Calculated properties

Formula & Space group & Case & observed & Functional & Remark & Result \\
\hline
Rh2As & Fm-3m & Sb substituting for As, 1 in 8 & - & r²SCAN+rVV10 & doubtful: it includes the strain energy of another functional's geometry & substitution energy 0.7 eV \\
monoclinic Si2GeN4 & P21/m & - & - & LDA & - & unit-cell parameter a 7.701 Å; lattice parameter b 2.950 Å; unit-cell parameter c 7.732 Å; mass per unit volume 4.021 g cm⁻³; mean nearest-neighbor separation 1.740 Å; β (conventional cell) 119.6 degrees \\
trigonal ordered AlP0.5As0.5 & P3m1 & - & - & PBE & - & Γ-point frequency of the computational cell's topmost phonon branch 403.8 1/cm \\
monoclinic TaNbTiSi6 & P2 & point defect In_Si (next to 1 Nb, 5 Si, 1 Ta and 3 Ti), 1 in 24 & - & PBE & - & unit-cell parameter a 4.799 Å; lattice parameter b 6.648 Å; unit-cell parameter c 4.817 Å; average bond length at the dopant site (10 nearest neighbors) 2.787 Å; volume change per atom 1.875 % \\
monoclinic zirconia & - & - & a = 5.147, b = 5.205, c = 5.319 Å (powder XRD, on the paper's own axes) & PBEsol & - & unit-cell parameter a 5.128 Å; lattice parameter b 5.212 Å; unit-cell parameter c 5.295 Å \\
monoclinic ordered Sn0.5Si2Ge1.5C & Cm & point defect P_Ge (site 3 of 3), 1 in 9 & - & r²SCAN+D3(BJ)-ATM & doubtful: it includes the strain energy of another functional's geometry & substitution energy -0.2 eV \\
tetragonal Al2Au & I4/mcm & point defect Al_Au^×, 24-atom cell & - & r2SCAN & - & density of states within about 0.4 eV of the Fermi energy 0.293 states/eV per atom \\
tetragonal YSi2TaO8 & I-4m2 & point defect V_Si^× (site 1 of 2), 36-atom cell & - & r2SCAN & - & average outward movement of the atoms coordinating the defect site 0.097 Å; maximum displacement of a host atom from its unrelaxed position 0.282 Å \\